Calculated properties

With PET-OMAD-S+D3(BJ) (machine-learned potential), we obtain for InGaAlP3 in P3m1 (biaxially strained by -1% in the (0001) plane) a V/N of 21.0 Å^3/atom.
With r2SCAN, we obtain for HfNbN2 in Ama2 a V/N of 11.1 Å^3/atom.
Calculations on CuNbO3 in R-3c (+2% biaxial strain in the (0001) plane) with PBE yield a V/N of 11.5 Å^3/atom. In the lab, unstrained CuNbO3 (C2/m) shows a volume of 13.54 Å³/atom (diffraction).
Calculations on SiO2 in C2/c with r2SCAN yield a V/N of 14.5 Å^3/atom. Experiment gives SiO2 (P3221) a volume of 12.58 Å³/atom (298 K, diffraction).
With r2SCAN, we obtain for Bi3AsSeTe5 in Cm a V/N of 33.4 Å^3/atom.
With MACE-MPA-0 (machine-learned potential), we obtain for IrPtNi2Si4 in Pm (+0.5% uniaxial strain parallel to [001]) a V/N of 13.7 Å^3/atom.
Calculations on Hf4Co7Ge6 in Im-3m (at 2.5 GPa) with PBEsol yield a V/N of 13.5 Å^3/atom.
Calculations on MgCdZn2O4 in P3m1 with PBEsol yield a V/N of 12.9 Å^3/atom.
With PBE, we obtain for Nb5Cu4Si4 in I4/m (biaxially strained by -0.5% in the (001) plane) a V/N of 14.5 Å^3/atom. Experiment gives unstrained Nb5Cu4Si4 (I4/m) a volume of 14.38 Å³/atom (diffraction).
Calculations on Ba5V3Ni2O15 in P-3m1 with PBE+U yield a V/N of 13.7 Å^3/atom.
Calculations on In2GaAl2P5 in Cm (biaxially strained by -2% in the (010) plane) with PBE yield a V/N of 22.3 Å^3/atom.
With SevenNet-l3i5 (machine-learned potential), we obtain for ordered Si0.375Ge0.625 in P3m1 a V/N of 22.5 Å^3/atom.